DFT results

- HfSnS2Te2 (#164): vdW-DF2 theoretical electronic band gap 0.00 eV
- Mn14FeAl (Amm2): r2SCAN (remark: doubtful) heat of formation 0.12 eV/atom
- V2WNb2 (R-3m), on the lattice of V2WMn2: PBEsol elastic stiffness c33 543.8 GPa, elastic stiffness c44 105.4 GPa, Poisson's ratio ν_H in the Hill approximation 0.414, longitudinal wave speed c_L in a polycrystal 6.584 km/s, S-wave velocity of the polycrystalline material 2.523 km/s, Θ_D (elastic) 368.4 K
- LuNiGa5 (#123), +3% biaxial strain in the (001) plane: HSE12s mean atomic volume 17.7 Å^3/atom
- Hf5In3 (Cmmm): PBEsol Θ_D (elastic) 249.7 K
- CsTaI3 (#194): PET-MAD-S 1.6 (machine-learned potential) mean atomic volume 38.0 Å^3/atom
- Al4As3Sb (#160), +1% uniaxial strain along [0001]: r2SCAN mean atomic volume 24.6 Å^3/atom
- ZnAl2O4 spinel (Fd-3m), +4.5% shear strain between [001] and [110]: HSE06 conduction-band effective mass 0.37 m0
- FeCo2Ni (#123): MACE-MPA-0 (machine-learned potential) (remark: without LO-TO splitting) highest Γ-point phonon frequency 239 cm⁻¹
- Mo4Cr3WMn4Mg4 (#215): TM (remark: doubtful) electronic DOS in a window of about ±0.4 eV centered on the Fermi energy 0.541 states/eV per atom, near-E_F spin polarization -52.04 %, maximum site-projected spin moment 2.100 μB
- MnGa2Al6 (#189), P-62m order with 67% unlike pairs: LDA (remark: not the ground state; doubtful: it includes the strain energy of another functional's geometry) E_rel (reference: P-62m ordering, 0% unlike pairs) 99.96 meV/atom
- Ag2CdGeSSe3 (Amm2): HSE06 total energy with respect to the Cm-ordered phase 2.376 meV/atom
- NaAg2VS3Se (#8): HSE06 theoretical electronic band gap 1.70 eV
- BaOsPtO6 (#163): r2SCAN (remark: doubtful) heat of formation -1.45 eV/atom
- C2H3P (Cmc21): r²SCAN+D3(BJ) theoretical smallest direct gap 3.616 eV
- HfZrSTeSe2 (#6): r²SCAN+D3(BJ) heat of formation -1.50 eV/atom
- MgNi2 (Fd-3m): EAM (force field) B_0 127 GPa
- ScNb4Fe5 (#123), -1.2% uniaxial strain along [100]: vdW-DF2 magnetization M 0.28 μ_B/atom
- TaV3B4 (#6): PBEsol mean atomic volume 9.5 Å^3/atom
- VRh3 (Pm-3m): vdW-DF-C09 mean atomic volume 13.3 Å^3/atom [expt.: volume 13.55 Å³/atom (diffraction)]
- Cu2HgSiTe4 (Pmn21): r2SCAN heat of formation -0.15 eV/atom
- TiNbCo2Cu (#65): r²SCAN+rVV10 electronic DOS in a window of about ±0.4 eV centered on the Fermi energy 0.791 states/eV per atom
- Cu2ZnSnS4 (I-42m), +0.75% uniaxial strain along [110]: LDA (remark: doubtful: the gap is so narrow that the bands may be crossed or inverted) theoretical smallest direct gap 0.123 eV
- RbLi2CrO4 (I-42m), spins alternating (110) planes: PBEsol theoretical electronic band gap 0.00 eV